Computed values

Q: What does SOGGA give for FeSi [Pm-3m] (remark: doubtful: the average over energy may be far from the value at the Fermi level itself, and can even change the other way)?
A: The density of states within about 0.4 eV of the Fermi energy is 0.497 states/eV per atom.

Task: estimate the SevenNet-0 (machine-learned potential) result for the neutral point defect V_Al (next to 8 Ru) in Ru7CoAl8 [Cmmm] (relative to the pure elements, supercell of 32 atoms).
Answer: defect formation enthalpy ΔH_f 4.5 eV

Q: What does HSE give for AgBSe2(1 1 0) surface [I-42d] (10.0-Å-thick slab)?
A: The EA is 3.4 eV.

Task: estimate the MACE-MPA-0 (machine-learned potential) result for ErSF(1 0 0) surface [P4/nmm] (5.6-Å-thick slab) (remark: not the ground state).
Answer: surface energy σ 0.7 J/m2

Q: What does SevenNet-0+D3(BJ) (machine-learned potential) give for the point defect Ge_Sb in Sr3BSbO3 [P6_3/mmc] (1 out of 6)?
A: The substitutional energy is 1.2 eV.

Task: estimate the r²SCAN result for the neutral point defect V_In (6-fold site) in In3Sn3Se8 [R-3m] (periodic cell with 28 atoms).
Answer: density of states within about 0.4 eV of the Fermi energy 0.443 states/eV per atom

Q: What does r²SCAN give for Zr3FeCu(1 0 0) surface [C2/m] (7.8-Å-thick slab)?
A: The avg. NN distance r_NN is 2.501 angstrom, the separation of the film's two opposite outermost atomic planes is 6.876 angstrom and the closest atom–atom distance is 2.282 angstrom.

Q: What does r²SCAN give for the point defect Pt_Al in Co2AlSi2 [P-3m1] (1 out of 6)?
A: The density of states within about 0.4 eV of the Fermi energy is 0.422 states/eV per atom.

Task: estimate the HSE result for Mg2In4AlZnSn4 [I222].
Answer: calculated band gap 0.0 eV

Task: estimate the WC result for TiAlO3 [Pnma].
Answer: net magnetization 0.2 μB/atom

Q: What does DSH give for the neutral point defect N_i in defect wurtzite HC2N3 (periodic cell with 48 atoms)?
A: The calculated largest eigenvalue gap in the neighborhood of the Fermi level is 3.605 eV, the calculated occupied-unoccupied gap is 3.605 eV, the total spin magnetic moment of the cell is 1 μ_B and the maximum local spin moment is 0.289 μ_B.

Task: estimate the GGA-PBEsol result for the point defect Pb_Ag (site 3 of 4) in CaMgAg6 [Pmm2] (1 out of 24).
Answer: unit-cell parameter a 4.832 angstrom, b 5.980 angstrom, c 5.148 angstrom, average nearest-neighbor distance at the 12-coordinate dopant site 3.041 angstrom and atomic volume change ΔΩ/Ω_0 1.823 %

Measurements on PtB (P63/mmc) find a volume of 9.91 Å³/atom (diffraction).
Q: What does r²SCAN give for PtB [Fmmm]?
A: The V/N is 14 Å^3/atom.

Task: estimate the PET-OMat-S (machine-learned potential) result for Cr5Mn [C2/m].
Answer: V/N 11 Å^3/atom

Q: What does r²SCAN give for ScGe3 [Cmcm]?
A: The calculated band gap is 0.0 eV.

Task: estimate the r²SCAN result for Y substituting for Ba in BaOsF6 [R-3m] (1 in 4).
Answer: unit-cell parameter a 7.352 angstrom, c 7.136 angstrom, average nearest-neighbor distance at the 12-coordinate dopant site 2.536 angstrom and atomic volume change ΔΩ/Ω_0 -5.790 %

Q: What does AM05 give for the point defect Pb_Pt (next to 2 Cu and 10 Pt) in Pt7Cu [Fm-3m] (with 14.3% lead)?
A: The density of states within about 0.4 eV of the Fermi energy is 0.727 states/eV per atom.

Task: estimate the HSE result for the point defect Al_Ge in Mn2Ni3Ge [R-3m] (1 out of 4).
Answer: density of states within about 0.4 eV of the Fermi energy 0.349 states/eV per atom, spin polarization P close to the Fermi level -23.07 %, total spin magnetic moment of the cell 39.63 μ_B and maximum local spin moment 4.345 μ_B

Task: estimate the SCAN+rVV10 result for TaVSi(0 0 1) surface [Pnma] (7.8-Å-thick slab) (remark: doubtful: it includes the strain energy of another functional's geometry).
Answer: surface energy σ 3.2 J/m2

Q: What does GGA-PBEsol give for Ta5Ru3(1 1 0) surface [P4/mmm] (4.5-Å-thick slab)?
A: The vacuum work function is 4.4 eV.

Q: What does HSE12s give for Hf2WTiC4(11-20) surface [R3m] (6.3-Å-thick slab)?
A: The calculated band gap is 0.0 eV.

Task: estimate the HSE result for ScPdP(10-10) surface [P-62m] (5.7-Å-thick slab).
Answer: vacuum work function 3.1 eV

Task: estimate the GGA-PBEsol result for the point defect Sb_S (10-fold site) in Sr2Bi2O2S3 [C2/m] (1 out of 9).
Answer: total spin magnetic moment of the cell 0.999 μ_B and maximum local spin moment 0.311 μ_B

Task: estimate the r²SCAN result for Y2Fe3Si [P6_3/mmc].
Answer: net magnetization 1.0 μB/atom